Simulation summary

wurtzite magnesium selenide in P6₃mc, #186; HSE06@PBE; calculated minimum direct band gap 3.565 eV; vs measured: MgSe (zinc blende, F-43m): band gap 4.05 eV (300 K)
β-magnesium silicide, biaxially strained by -0.5% in the (110) plane; PET-OMAD-S (machine-learned potential); volume 20.9 Å³ per atom; vs measured: unstrained Mg2Si (Fm-3m): volume 21.22 Å³/atom (diffraction)
Zr2VN3 in P-3m1; MACE-MPA-0 (machine-learned potential); elastic modulus C44 117.6 GPa; Poisson's ratio (Voigt–Reuss–Hill average) 0.294; polycrystalline longitudinal sound velocity 7.500 km/s; vt (polycrystal) 4.054 km/s; Debye temperature from elastic constants 603.4 K
MgYGe in P6₃/mmc, #194; PET-OMat-S (machine-learned potential); volume 21.8 Å³ per atom
Au in Fm-3m, at 8 GPa; PBEsol; electrical resistivity at 300 K 1.9 μΩ cm; vs measured: Au (Fm-3m) at ambient pressure: resistivity 2.4 μΩ cm (300 K)
hexagonal close-packed zinc, biaxially strained by -1.2% in the (0001) plane; r2SCAN; mean Fermi velocity ⟨vF⟩ 14.23 10⁵ m/s; direction-averaged Drude plasma frequency 9.395 eV; in-plane Drude plasma frequency 8.538 eV; intraband plasma frequency ωp (E ∥ c) 10.91 eV; orientationally averaged ρλ figure of merit 9.210 10⁻¹⁶ Ω m²; ab-plane ρ × λ 10.67 10⁻¹⁶ Ω m²; vs measured: unstrained Zn (P63/mmc): plasma energy 10.01 eV, plasma energy 10 eV
Rb4I3Cl in Pm-3m; PBE+D3; volume 49.0 Å³ per atom
Re₃Ta₂ in R3̄m, #166; PET-OMat-S (machine-learned potential); lowest zone-centre optic mode frequency (negative when imaginary) 131.0 cm^-1
boron nitride (BN) in Fmm2, #42; rev-vdW-DF2; d_max from B to its first coordination shell 1.450 Å
zinc blende gallium antimonide; PBE+D3; volume 29.4 Å³ per atom
BaPbW2O8 in I-4; PBEsol; static dielectric constant κ 20.7
TaRu₂Nb in Fm3̄m, #225; LDA; E_f -0.19 eV atom⁻¹
half-Heusler PdScSb; PBEsol; volume 20.7 Å³ per atom
GaInLi₂Te₄ in I4̄, #82; PET-OMAD-S (machine-learned potential); vt (polycrystal) 1.571 km/s; Debye temperature from elastic constants 166.7 K
Heusler AlNi₂Hf; PET-OMAD-S (machine-learned potential); polycrystalline longitudinal sound velocity 4.759 km/s; vt (polycrystal) 2.200 km/s; Debye temperature from elastic constants 308.6 K; vs measured: Debye temperature 287 K (calorimetric, low-temperature specific heat)
AlInO₃ in R3m, #160; PBE; E_f -2.26 eV atom⁻¹
rhombohedral barium titanate; PBEsol; volume 12.7 Å³ per atom; vs measured: volume 12.83 Å³/atom (diffraction)
α-tin, biaxially strained by +1.2% in the (111) plane; r2SCAN+rVV10; density of states N(E) averaged over approximately EF ± 0.2 eV 0.036 states/eV per atom; strain energy Es 2.893 meV per atom; avg. in-plane stress (+ = tension) 1.064 GPa
Fe3Ag in Pm-3m; PBE; net magnetization 1.94 μ_B/atom
rock salt barium selenide, at a pressure of 4 GPa; MS2; volume 33.3 Å³ per atom; vs measured: BaSe (Fm-3m) at ambient pressure: volume 35.94 Å³/atom (diffraction)
WC-type zirconium monotelluride; PET-OMAD-S (machine-learned potential); volume 23.4 Å³ per atom; vs measured: volume 23.68 Å³/atom (diffraction)
Lu in P63/mmc; PBEsol (remark: without LO-TO splitting); highest-frequency Γ mode without LO–TO splitting 127 cm^-1
wurtzite ZnO in P63mc, at 12 GPa; PET-OMAD-S (machine-learned potential); volume 11.0 Å³ per atom; vs measured: ZnO (P63mc) at ambient pressure: volume 11.90 Å³/atom (293 K, diffraction)
cesium chloride (CsCl) in F4̄3m, #216; HSE06; calculated band gap 5.54 eV; vs measured: CsCl (Pm-3m): band gap 8.0 eV
β-lead fluoride, at a pressure of 15 GPa; GW (G0W0@PBEsol); calculated minimum direct band gap 6.558 eV; vs measured: PbF2 (CaF2 type, Fm-3m) at ambient pressure: band gap 5.0 eV (approximate)
sinoite (disilicon dinitride oxide); PET-OMat-S (machine-learned potential); direction-averaged lattice contribution to the thermal conductivity at 300 K 70.66 W/mK; mean κ_lat of the monoisotopic crystal at T = 300 K 71.72 W/mK
lime (calcium oxide); PET-OMAD-S (machine-learned potential) (remark: without LO-TO splitting); highest-frequency Γ mode without LO–TO splitting 269 cm^-1; vs measured: highest zone-centre phonon 295 cm⁻¹ (infrared dielectric response)
ZrNbN₂ in P4/nmm, #129; SevenNet-0 (machine-learned potential); E_f -1.35 eV atom⁻¹
MoNb in Pm3̄m, #221; AM05; volume 16.3 Å³ per atom
ceria (CeO₂), at a pressure of 5 GPa; PBEsol (remark: without LO-TO splitting); highest-frequency Γ mode without LO–TO splitting 452 cm^-1; vs measured: CeO2 (cubic fluorite, Fm-3m) at ambient pressure: highest zone-centre phonon 462 cm⁻¹ (powder, Raman spectroscopy)
alpha-calcium, biaxially strained by +1% in the (111) plane; PET-OMat-S (machine-learned potential); volume 42.7 Å³ per atom; vs measured: unstrained Ca (Fm-3m): volume 43.34 Å³/atom (diffraction)
BAlNP in Pmm2, #25; PBE; density of states N(E) averaged over approximately EF ± 0.2 eV 0.171 states/eV per atom; mean Fermi velocity ⟨vF⟩ 8.331 10⁵ m/s